First-principles data

[DFT-PBEsol] Na₃InP₂ (sodium indium phosphide) (space group Ibam), -2% biaxial strain parallel to (001): frequency of the lowest Γ-point optical mode (negative values denote imaginary frequencies) = 10.02 cm⁻¹
[DFT-PBEsol] ZrAuInSn intermetallic (space group Pmmm): frequency of the lowest Γ-point optical mode (negative values denote imaginary frequencies) = 61.76 cm⁻¹, total EPC strength λ = 0.472, mean free path of electrons at 300 K = 7.305 nm
[DFT-HSE06] BaCd₂AgZn intermetallic (space group I4mm): frequency of the lowest Γ-point optical mode (negative values denote imaginary frequencies) = 64.61 cm⁻¹
[DFT-r2SCAN] Zn₃CdS₂Se₂ (space group R3m), in the MgZn₃S₂Se₂ lattice: frequency of the lowest Γ-point optical mode (negative values denote imaginary frequencies) = 32.60 cm⁻¹, mean electronic dielectric constant ε_∞ = 5.966, polarization-averaged long-wavelength refractive index = 2.443
[DFT-HSE06] La₂PSb (space group P4/mmm), in the La₂AsSb lattice: frequency of the lowest Γ-point optical mode (negative values denote imaginary frequencies) = 56.82 cm⁻¹
[DFT-PBEsol] germanium dioxide (space group Pna2₁), uniaxial strain ε = +1% along [100]: frequency of the lowest Γ-point optical mode (negative values denote imaginary frequencies) = 85.82 cm⁻¹, mean electronic dielectric constant ε_∞ = 2.873, polarization-averaged long-wavelength refractive index = 1.695 [observed: unstrained GeO2 (P42/mnm): electronic permittivity = 4.4 (along c); unstrained GeO2 (quartz, P3121): refractive index = 1.735]
[DFT-PBEsol] NaAlSe₂ (sodium aluminum selenide) (space group C2), uniaxial strain ε = -2.4% along [010]: frequency of the lowest Γ-point optical mode (negative values denote imaginary frequencies) = 51.96 cm⁻¹, mean electronic dielectric constant ε_∞ = 3.062, polarization-averaged long-wavelength refractive index = 1.750
[DFT-PBEsol] MgZnSn intermetallic (space group P6₃mc): frequency of the lowest Γ-point optical mode (negative values denote imaginary frequencies) = 65.56 cm⁻¹, phonon-limited basal-plane resistivity at 300 K = 22.94 μΩ cm, phonon-limited electrical resistivity ρ_c at 300 K = 27.97 μΩ cm, total EPC strength λ = 0.507, mean free path of electrons at 300 K = 7.788 nm
[LDA+U] BVO₄ (space group I4̄): frequency of the lowest Γ-point optical mode (negative values denote imaginary frequencies) = 123.4 cm⁻¹
[DFT-PBEsol] LaRh2SiAs (space group I4mm): frequency of the lowest Γ-point optical mode (negative values denote imaginary frequencies) = 124.8 cm⁻¹, phonon-limited basal-plane resistivity at 300 K = 48.44 μΩ cm, phonon-limited electrical resistivity ρ_c at 300 K = 23.27 μΩ cm, total EPC strength λ = 0.476, mean free path of electrons at 300 K = 5.412 nm
[DFT-PBEsol] B19 AuTi, (100) in-plane biaxial strain of -3%, no out-of-plane cell relaxation: frequency of the lowest Γ-point optical mode (negative values denote imaginary frequencies) = 82.73 cm⁻¹
[DFT-PBEsol] Al₇P₂As₃Bi₂ (space group R3m): frequency of the lowest Γ-point optical mode (negative values denote imaginary frequencies) = 24.87 cm⁻¹
[DFT-PBEsol] ScNi₅ intermetallic (space group F4̄3m), (111) in-plane biaxial strain of +1.6%, no out-of-plane cell relaxation: frequency of the lowest Γ-point optical mode (negative values denote imaginary frequencies) = 96.43 cm⁻¹
[r²SCAN+D3(BJ)] PtHf₂Se₃Te₃ (space group Cm), uniaxial strain ε = -1% along [010]: frequency of the lowest Γ-point optical mode (negative values denote imaginary frequencies) = 39.21 cm⁻¹
[MACE-MPA-0 (machine-learned potential)] Mg₂In₂O₅ (magnesium indium oxide) (space group R3m): frequency of the lowest Γ-point optical mode (negative values denote imaginary frequencies) = 62.31 cm⁻¹
[DFT-r2SCAN] Al3BN4 (space group P-43m), at 3 GPa: frequency of the lowest Γ-point optical mode (negative values denote imaginary frequencies) = 350.8 cm⁻¹, mean electronic dielectric constant ε_∞ = 4.471, polarization-averaged long-wavelength refractive index = 2.115, refractive index difference n_e − n_o = 0.000